First-principles data

SevenNet-0 (machine-learned potential) gives Li2 Nb2 O7 Sr1 in I4/mmm a mean atomic volume of 12.4 Å3/atom. In the lab, it shows a volume of 11.76 Å³/atom (diffraction).
r2SCAN predicts that Al7 Mn3 in P3m1 has a mean atomic volume of 15.2 Å3/atom.
LDA gives Co1 Pd2 Zr1 in P4/mmm a mean atomic volume of 14.2 Å3/atom.
r²SCAN+D3(BJ)-ATM gives Al4 Ti5 in P6_3/mcm a mean atomic volume of 16.0 Å3/atom.
MACE-MPA-0 (machine-learned potential) gives BaAg2SiS3Se in P1 a mean atomic volume of 24.4 Å3/atom.
r2SCAN gives C4 Ge2 Si3 Sn3 in Pmm2 a mean atomic volume of 16.4 Å3/atom.
PBEsol predicts that N5 Zr4 in C2/m has a mean atomic volume of 12.9 Å3/atom.
MACE-MPA-0 (machine-learned potential) predicts that C2 N5 Ti7 in C2/m (at 12 GPa) has a mean atomic volume of 9.3 Å3/atom.
MACE-MPA-0 (machine-learned potential) predicts that Ge2 Nb1 O6 in P-31m has a mean atomic volume of 10.7 Å3/atom.
rigid-ion Morse (force field) gives Mg1 O2 Zn1 in C2/m (+1.5% biaxial strain in the (001) plane) a mean atomic volume of 9.5 Å3/atom.
PBEsol predicts that Y4AlBi5 in I4/m has a mean atomic volume of 29.7 Å3/atom.
r2SCAN predicts that Rh4InAl3 in P4/mmm (-1% biaxial strain in the (001) plane) has a mean atomic volume of 14.1 Å3/atom.